Crystal & Symmetry & Case & Method & Remark & Result & experiment \\
\hline
β-SeCl4 & - & - & r2SCAN+rVV10 & - & cell parameter a 16.237 Å; b 9.946 Å; c-axis lattice parameter 14.594 Å; lattice parameter β 116.78 ° & - \\
CdCr2S4 thiospinel & - & - & LDA & - & cell parameter a 10.017 Å & a = 10.21 Å (spinel) \\
HoMnO3 & P63cm & - & PBE+D3 & - & aggregate shear modulus 73.3 GPa; polycrystalline Young's modulus E 191 GPa; Poisson's ratio (polycrystalline average) 0.304; C11 220 GPa; C12 108 GPa; C13 127 GPa & - \\
Fe2As (iron arsenide) & P4/nmm & - & AM05 & in its own antiferromagnetic order & net spin moment 0.0 μB/atom & - \\
perovskite NaMnF3 & - & - & r2SCAN & - & Mn spin moment 4.21 Bohr magnetons & - \\
hauerite (MnS2) & - & - & r2SCAN & - & formation energy -0.7 eV atom⁻¹ & formation enthalpy = -223.8 kJ/mol (hauerite, 298 K) \\
Cs2ZnGe3Te8 & P212121 & - & revTPSS & - & mean atomic volume 37 A^3/atom & volume = 35.86 Å³/atom (293 K, diffraction) \\
NbF5 (niobium fluoride) & C2/m & - & LAK & - & mean atomic volume 13 A^3/atom & volume = 14.72 Å³/atom (diffraction) \\
rock-salt LiF & - & - & r2SCAN & - & cell parameter a 3.990 Å & a = 4.028 Å (single crystal, from 2d of (200)) \\
Ba5Ta4O15 (barium tantalum oxide) & P-3m1 & r2SCAN-optimized structure & HSE06 & - & calculated E_g^dir 4.58 eV & - \\
3C-SiC & F-43m & - & r2SCAN+D4 & - & static relative permittivity 10 & static permittivity = 10 (3C) \\
normal spinel MgAl2O4 & - & - & PBE+D3 & the highest of several & Γ-point LO phonon wavenumber 831 cm^-1 & - \\